First-principles data

Task: estimate the GGA-PBE result for MnP-type palladium monogermanide [#62] (ε_[100] = +1%, uniaxial).
Answer: average volume per atom 16.6 Å³ per atom
Experimentally, unstrained PdGe (Pnma) has a volume of 15.75 Å³/atom (diffraction).

Q: What does SevenNet-0+D3(BJ) (machine-learned potential) give for GeSi2N4 [#9] (ε_[010] = +0.5%, uniaxial)?
A: The average volume per atom is 10.2 Å³ per atom.

Q: What does rev-vdW-DF2 give for Sn3GeO4 [#12]?
A: The directionally averaged hole effective mass (harmonic mean) is 2.547 m_e.

Task: estimate the GGA-PBE result for B1 zinc monoxide (rock-salt (B1) input geometry).
Answer: D_calc 6.658 g cm⁻³, average nearest-neighbor distance 2.165 Å, length of lattice vector a 4.330 Å and minimum distance from Zn to any other atom 2.165 Å
In the lab, it shows a density of 6.91 g/cm³ (rock salt) and a = 4.28 Å (powder, energy-dispersive synchrotron X-ray diffraction).

Q: What does PBE+U give for Rb4K2Ni2O5 [#136]?
A: The length of lattice vector a is 6.799 Å and the unit-cell parameter c is 12.30 Å.

Q: What does MACE-MPA-0 (machine-learned potential) give for rhombohedral silver tantalate [#161]?
A: The formation energy per atom is -2.15 eV/atom.

Q: What does MACE-MPA-0 (machine-learned potential) give for LaY2LuO6 [#8]?
A: The formation energy per atom is -3.65 eV/atom.

Task: estimate the MACE-MPA-0 (machine-learned potential) result for AuIn [#156].
Answer: average volume per atom 24.2 Å³ per atom

Q: What does GGA-PBE give for CaCd2ZnO4 [#1]?
A: The E_rel (reference: Pm ordering, 46% unlike pairs) is 3.708 meV per atom.

Task: estimate the r²SCAN result for LaZn3Si2 [#191] (initialized in the P63/mcm phase).
Answer: density of states N(E) averaged over approximately EF ± 0.4 eV 0.435 states/eV per atom and relative total energy (P6/mmm phase taken as zero) 4.93 meV per atom

Task: estimate the GGA-PBE result for HfTiSi2 [#26].
Answer: length of lattice vector a 3.719 Å, lattice parameter b 5.145 Å, unit-cell parameter c 6.754 Å, D_calc 7.260 g cm⁻³, average nearest-neighbor distance 2.539 Å and smallest first-neighbour distance of titanium 2.654 Å

Q: What does GGA-PBE give for titanium monoaluminide [#47] (Pmmm atomic arrangement)?
A: The density of states N(E) averaged over approximately EF ± 0.4 eV is 0.997 states/eV per atom.